Calculated properties

We ran DFT (PBE) on CsCl-type cesium bromide in No. 221 and found that its lattice parameter a is 4.394 angstrom, its crystal density is 4.166 g/cc and its average nearest-neighbor distance is 3.805 angstrom. In experiments on it, a = 4.296 Å (CsCl type) and the density is 4.5 g/cm³ (cubic, single crystal).

We ran DFT (PBEsol) on InAlN₂ in No. 160 (at a pressure of 3 GPa) and found that its lattice parameter a is 3.280 angstrom, its unit-cell parameter c is 16.31 angstrom, its crystal density is 5.567 g/cc, its average nearest-neighbor distance is 1.940 angstrom, its d_min(N–first shell) is 1.851 angstrom and its longest N bond length in the first coordination shell is 2.160 angstrom.

We ran DFT (PBEsol) on o-hafnium oxide in No. 29 and found that its lattice parameter a is 5.205 angstrom, its unit-cell parameter b is 4.998 angstrom, its unit-cell parameter c is 5.021 angstrom, its crystal density is 10.70 g/cc, its average nearest-neighbor distance is 2.054 angstrom and its d_min(O–first shell) is 2.026 angstrom. Measurements on HfO2 (phase not stated) find a density of 10 g/cm³.

When In₄NPAs₂ in No. 6 (under uniaxial strain of -2.4% in the [010] direction) is calculated with DFT (PBE), the lattice parameter a is 6.779 angstrom, the unit-cell parameter b is 4.017 angstrom, the unit-cell parameter c is 7.242 angstrom, the crystal density is 5.508 g/cc, the average nearest-neighbor distance is 2.409 angstrom and the d_min(In–first shell) is 2.210 angstrom.

We ran DFT (PBEsol) on LaY₃O₆ in No. 146 ((0001) biaxial strain, ε = -1.2%) and found that its lattice parameter a is 5.788 angstrom, its unit-cell parameter c is 15.23 angstrom, its crystal density is 5.657 g/cc, its average nearest-neighbor distance is 2.223 angstrom, its d_min(Y–first shell) is 2.202 angstrom and its longest Y bond length in the first coordination shell is 2.327 angstrom.

We ran DFT (PBEsol) on KNaFeF₄ in No. 107 (under uniaxial strain of -1% in the [001] direction) and found that its lattice parameter a is 4.143 angstrom, its unit-cell parameter c is 11.97 angstrom, its crystal density is 3.133 g/cc, its average nearest-neighbor distance is 2.107 angstrom, its d_min(K–first shell) is 2.410 angstrom and its longest K bond length in the first coordination shell is 2.950 angstrom.

When Ta2Nb2CN3 in P-6m2 (-0.8% biaxial strain in the (0001) plane) is calculated with DFT (PBE), the lattice parameter a is 3.071 angstrom, the unit-cell parameter c is 10.74 angstrom, the crystal density is 11.39 g/cc, the average nearest-neighbor distance is 2.205 angstrom, the d_min(Ta–first shell) is 2.184 angstrom and the longest Ta bond length in the first coordination shell is 2.264 angstrom.

When rhombohedral chromium tribromide is calculated with rev-vdW-DF2, the lattice parameter a is 6.322 angstrom, the unit-cell parameter c is 18.22 angstrom, the crystal density is 4.609 g/cc, the average nearest-neighbor distance is 2.503 angstrom, the d_min(Br–first shell) is 2.503 angstrom and the longest Br bond length in the first coordination shell is 2.505 angstrom. Experimentally, it has a = 6.308, c = 18.35 Å (hexagonal axes) and a density of 4.68 g/cm³ (hexagonal, 298 K).

When TbNi₄Si in No. 65 is calculated with DFT (PBE), the lattice parameter a is 5.076 angstrom, the unit-cell parameter b is 8.175 angstrom, the unit-cell parameter c is 3.958 angstrom, the crystal density is 8.528 g/cc, the average nearest-neighbor distance is 2.450 angstrom and the d_min(Si–first shell) is 2.365 angstrom. In experiments on TbNi4Si (Cmmm), a = 5.058, b = 8.213, c = 3.948 Å (298 K, powder X-ray diffraction, on the paper's own axes).

We ran DFT (PBE) on Tb₃MnBi₅ in No. 193 and found that its lattice parameter a is 9.451 angstrom and its unit-cell parameter c is 6.494 angstrom.

When Pd₄GeSi in No. 187 (at a pressure of 1.5 GPa) is calculated with DFT (PBE), the lattice parameter a is 4.246 angstrom, the unit-cell parameter c is 5.669 angstrom, the crystal density is 9.875 g/cc, the average nearest-neighbor distance is 2.565 angstrom, the d_min(Si–first shell) is 2.452 angstrom and the longest Si bond length in the first coordination shell is 2.452 angstrom.

When ScGe₂SbTe₅ in No. 156 is calculated with rev-vdW-DF2, the lattice parameter a is 4.214 angstrom, the unit-cell parameter c is 17.06 angstrom, the crystal density is 6.011 g/cc, the average nearest-neighbor distance is 2.931 angstrom, the d_min(Sb–first shell) is 2.974 angstrom and the longest Sb bond length in the first coordination shell is 3.261 angstrom.

We ran DFT (PBE) on CrAl₃O₆ in No. 146 and found that its lattice parameter a is 4.873 angstrom, its unit-cell parameter c is 13.27 angstrom, its crystal density is 4.179 g/cc, its average nearest-neighbor distance is 1.889 angstrom, its d_min(Cr–first shell) is 1.977 angstrom and its longest Cr bond length in the first coordination shell is 2.023 angstrom.

We ran PBE+D3(BJ) on demicheleite-(I) (BiSI) in Pnma (+3% uniaxial strain along [010]) and found that its lattice parameter a is 8.415 angstrom, its unit-cell parameter b is 4.283 angstrom, its unit-cell parameter c is 9.972 angstrom, its crystal density is 6.801 g/cc, its average nearest-neighbor distance is 2.817 angstrom and its d_min(I–first shell) is 3.223 angstrom. In the lab, BiSI (Pnma) shows a = 8.513, b = 4.176, c = 10.262 Å (powder X-ray diffraction, on the paper's own axes). In the lab, unstrained BiSI (Pnma) shows a density of 6.87 g/cm³ (298 K, X-ray).

We ran DFT (PBE) on Sc3Ta3Cd2 in P-4m2 and found that its lattice parameter a is 4.361 angstrom, its unit-cell parameter c is 8.497 angstrom, its crystal density is 9.274 g/cc, its average nearest-neighbor distance is 2.990 angstrom, its d_min(Ta–first shell) is 2.939 angstrom and its longest Ta bond length in the first coordination shell is 3.153 angstrom.

When Ti3V2Si3 in P63/mcm is calculated with DFT (PBE), the lattice parameter a is 7.339 angstrom and the unit-cell parameter c is 4.945 angstrom.

We ran DFT (PBEsol) on Cu₃PS₂Se₂ in No. 5 and found that its lattice parameter a is 11.65 angstrom, its unit-cell parameter b is 5.288 angstrom, its unit-cell parameter c is 5.302 angstrom, its crystal density is 5.032 g/cc, its average nearest-neighbor distance is 2.206 angstrom and its lattice angle β of the conventional cell is 116.3 °.

We ran r2SCAN+D3(BJ) on ZrSe2 in P42/nmc and found that its lattice parameter a is 4.615 angstrom, its unit-cell parameter c is 6.686 angstrom, its crystal density is 5.809 g/cc, its average nearest-neighbor distance is 2.673 angstrom and its minimum Zr–neighbor distance d_min is 2.673 angstrom. Experimentally, ZrSe2 (hexagonal, P-3m1) has a density of 5.48 g/cm³.

When CaCu₂O₂ in No. 141 (at a pressure of 10 GPa) is calculated with DFT (PBE), the lattice parameter a is 5.044 angstrom, the unit-cell parameter c is 9.581 angstrom, the crystal density is 5.426 g/cc, the average nearest-neighbor distance is 1.928 angstrom, the d_min(Cu–first shell) is 1.851 angstrom and the longest Cu bond length in the first coordination shell is 1.851 angstrom.

We ran DFT (r2SCAN) on HfGe3O8 in Cmmm (-1.2% biaxial strain in the (001) plane) and found that its lattice parameter a is 6.252 angstrom, its unit-cell parameter b is 6.375 angstrom, its unit-cell parameter c is 5.998 angstrom, its crystal density is 7.285 g/cc, its average nearest-neighbor distance is 1.901 angstrom and its d_min(Ge–first shell) is 1.867 angstrom.

When ruthenium tetraboride in No. 58 (at a pressure of 8 GPa) is calculated with DFT (PBE), the lattice parameter a is 4.715 angstrom, the unit-cell parameter b is 5.512 angstrom, the unit-cell parameter c is 3.081 angstrom, the crystal density is 5.986 g/cc, the average nearest-neighbor distance is 1.799 angstrom and the d_min(Ru–first shell) is 2.091 angstrom.

When lithium tantalate in No. 63 is calculated with DFT (PBE), the lattice parameter a is 6.670 angstrom, the unit-cell parameter b is 7.614 angstrom, the unit-cell parameter c is 5.680 angstrom, the crystal density is 5.431 g/cc and the average nearest-neighbor distance is 1.918 angstrom. Experimentally, LiTaO3 (R3c) has a density of 7450 kg/m³ (single crystal, trigonal 3m).

When Ta₂NbMoSe₈ in No. 44 ((010) biaxial strain, ε = +1.2%) is calculated with PBE+D3(BJ), the lattice parameter a is 3.431 angstrom, the unit-cell parameter b is 25.09 angstrom, the unit-cell parameter c is 5.944 angstrom, the crystal density is 7.675 g/cc, the average nearest-neighbor distance is 2.579 angstrom and the d_min(Mo–first shell) is 2.554 angstrom.

When TaBGe₂ in No. 156 is calculated with DFT (r2SCAN), the lattice parameter a is 3.781 angstrom, the unit-cell parameter c is 5.533 angstrom, the crystal density is 8.172 g/cc and the average nearest-neighbor distance is 2.270 angstrom.